Task: estimate the DFT-PBEsol result for a (001) slab of FeCo3Ge in Cmcm (7.9 Å thick film).
Answer: vacuum work function 4.87 eV

Task: estimate the HSEsol result for the (100) surface of Ti4MoBi in C2/m (14.3 Å film) (remark: doubtful: it includes the strain energy of another functional's geometry).
Answer: specific surface energy 2.45 J/m²

Task: estimate the optB88-vdW result for Ge3Si3C8 in R3m.
Answer: calculated widest gap in the density of states around E_F 0.692 eV and calculated energy gap between occupied and unoccupied states 0.692 eV

Task: estimate the hybrid DFT (HSE06) result for Ba12Ni4SiO15 in C2.
Answer: calculated widest gap in the density of states around E_F 1.367 eV, calculated energy gap between occupied and unoccupied states 1.367 eV and maximum local spin moment 1.539 μB

Task: estimate the r2SCAN+D3(BJ) result for neutral Ar at an interstitial site in Sc3S2 in R-3m (cell size N_atoms = 35).
Answer: DOS within ~0.4 eV of E_F 0.598 states/eV per atom

Q: What does DFT (LDA) give for P substituting for N (next to 6 Sc) in Sc6AlN7 in R-3 (1 in 14) (remark: doubtful: it includes the strain energy of another functional's geometry)?
A: The substitution energy is 4.37 eV.

Task: estimate the DFT (r2SCAN) result for Al at the B position (site 3 of 4) in Ga2B4As3Sb3 in P3m1 (1-in-12 replacement).
Answer: substitution energy 0.09 eV

Q: What does HISS give for a (110) slab of K2Pd3Se4 in Fmmm (8.2 Å thick film) (remark: doubtful: it includes the strain energy of another functional's geometry)?
A: The specific surface energy is 0.88 J/m².

Q: What does DFT (LDA) give for RhCo in I4_1/amd?
A: The DOS within ~0.2 eV of E_F is 1.645 states/eV per atom, the average v_F is 3.011 10⁵ m/s, the spin polarisation near the Fermi level is -0.89 % and the maximum local spin moment is 1.115 μB.

When GeTe (R3m) is measured, the electron affinity is 4.2 eV (2e+20 carriers per cm³, from Al-Al2O3-GeTe junction, tunnelling).
Task: estimate the r2SCAN+rVV10 result for a 2D form of GeTe in P3m1 (1 layer thick) (remark: doubtful).
Answer: conduction band minimum below the vacuum level 3.49 eV

Task: estimate the DFT-PBEsol result for a (010) slab of SrCuBiSe3 in P2_1/m (6.1 Å thick film).
Answer: ionization potential 4.46 eV

Task: estimate the hybrid DFT (HSE06) result for Te at the Zn position in ZnO (1-in-18 replacement) (remark: doubtful).
Answer: substitution energy 4.83 eV

Task: estimate the DFT (r2SCAN) result for Sc8BiSbTe6 in Fmm2.
Answer: formation energy -1.29 eV atom⁻¹

Q: What does DFT-PBEsol give for MnNi5 in Cmmm (remark: without LO-TO splitting)?
A: The maximum zone-center phonon frequency (no LO-TO splitting) is 292 1/cm.

Q: What does r2SCAN+SOC give for the (010) surface of RuBiAs in P21/c (9.7 Å film)?
A: The vacuum work function is 4.44 eV.

Task: estimate the r2SCAN+D3(BJ)-ATM result for the (010) surface of Sr2ZrSnO6 in P21/c (8.7 Å film).
Answer: conduction band minimum below the vacuum level 3.07 eV

Q: What does DFT (r2SCAN) give for Mo substituting for Zr (next to 12 Cr, 3 Ta and 1 Zr) in Zr3TaCr8 in Cm (1 in 9)?
A: The lattice parameter a is 8.598 Å, the cell length b is 4.964 Å, the unit-cell parameter c is 8.608 Å, the mean dopant–neighbour distance over the 16 closest atoms is 2.906 Å and the volume change per atom is -1.205 %.

Task: estimate the DFT-PBEsol result for a (010) slab of Y4Co4Ga in C2/m (6.0 Å thick film).
Answer: magnetic moment 0.17 μ_B/atom

Task: estimate the DFT (r2SCAN) result for the neutral Ga self-interstitial in In4Ga2N5As in P1 (cell size N_atoms = 24) (remark: doubtful: a label or description may not fit the structure that was computed).
Answer: largest host-atom relaxation distance 2.818 Å

Q: What does DFT (r2SCAN) give for As at the Si position (5-fold site) in SrPdSi3 in I4mm (1-in-27 replacement)?
A: The substitution energy is -0.34 eV.

Q: What does BEEF-vdW give for Y4Ir3Au in P4/mmm?
A: The volume per atom is 21.2 Å³ per atom.

Q: What does HISS+SOC give for a (010) slab of Ca2CdSb2 in Pnma (6.9 Å thick film)?
A: The ionization potential is 4.35 eV.

Task: estimate the DFT (r2SCAN) result for TiTaAl4 in Cmcm.
Answer: volume per atom 15.8 Å³ per atom

Q: What does hybrid DFT (HSE06) give for V2SnPtS7Te in Cm?
A: The magnetic moment is 0.24 μ_B/atom.

Q: What does rVV10 give for a 2D form of CoPtSe4 in P2/m (3 ML)?
A: The DOS within ~0.2 eV of E_F is 0.625 states/eV per atom.

Task: estimate the DFT-PBEsol result for a neutral Nb-on-Pd antisite in NbFe2Pd in P4/mmm (32-atom cell, from the pure elements).
Answer: defect formation enthalpy ΔH_f 1.52 eV

Q: What does r2SCAN+D3(BJ)-ATM give for the (110) surface of Ti6N5 in C2/m (4.3 Å film)?
A: The DOS within ~0.2 eV of E_F is 0.741 states/eV per atom.

Task: estimate the BEEF-vdW result for Sc4SiSe3 in I4/mmm.
Answer: DOS within ~0.2 eV of E_F 0.430 states/eV per atom

Q: What does DFT-PBEsol give for a (110) slab of Y4RuPt3 in P4/mmm (12.1 Å thick film)?
A: The calculated bandgap is 0.00 eV.

Q: What does DFT-PBEsol give for Rb2Cd2SSe2 in C2/m?
A: The m_e* is 0.20 m_e.

Q: What does r2SCAN+D3(BJ) give for a 2D form of W3Mo2S5Se5 in Cm (1 layer thick) (remark: doubtful)?
A: The conduction band minimum below the vacuum level is 3.88 eV.

As measured, bulk Ga2SeTe2 (defect zincblende, vacancies without long-range order, F-43m) has a band gap of 1.27 eV (optical transmission and reflectance).
Q: What does HISS give for a (010) slab of Ga2SeTe2 in Cc (7.0 Å thick film)?
A: The calculated direct gap E_g,dir is 1.639 eV.